Calculated properties

SevenNet-l3i5 (machine-learned potential) gives monoclinic Ga6AlP2As5 [Cm] a volume of 22.8 Å³ per atom.

PET-OMat-S (machine-learned potential) gives tetragonal Pb2CGe [P-4m2] a volume of 26.1 Å³ per atom.

PBEsol+D3 gives trigonal Ga2AsSb [P3m1] a volume of 25.7 Å³ per atom.

r²SCAN predicts that monoclinic Ta2Nb2V3N7 [C2/m] (ε_biax = +1.2% in the (001) plane) has a volume of 10.1 Å³ per atom.

PBE+U gives Cd2Cr2MnO8 [Cm] a volume of 13.4 Å³ per atom.

PBEsol gives hexagonal ScZn2Se3F [P-6m2] a volume of 17.2 Å³ per atom.

EAM (force field) predicts that CoAg [R-3m] (at 12 GPa) has a volume of 13.3 Å³ per atom.

PBE predicts that α-iron has a volume of 11.5 Å³ per atom. Experiment gives it a volume of 11.70 Å³/atom (8 K, diffraction).

r²SCAN predicts that rocksalt magnesium telluride has a volume of 26.3 Å³ per atom. When MgTe (P63mc) is measured, the volume is 32.42 Å³/atom (diffraction).

PBEsol predicts that Na2HgSiO4 [C2221] has a volume of 14.5 Å³ per atom.

r²SCAN predicts that HfZrGe2O8 [P2] (-1% biaxial strain in the (100) plane) has a volume of 12.1 Å³ per atom.

r²SCAN gives Ta4WTiC6 [C2/m] (-1.2% biaxial strain in the (100) plane) a volume of 10.7 Å³ per atom.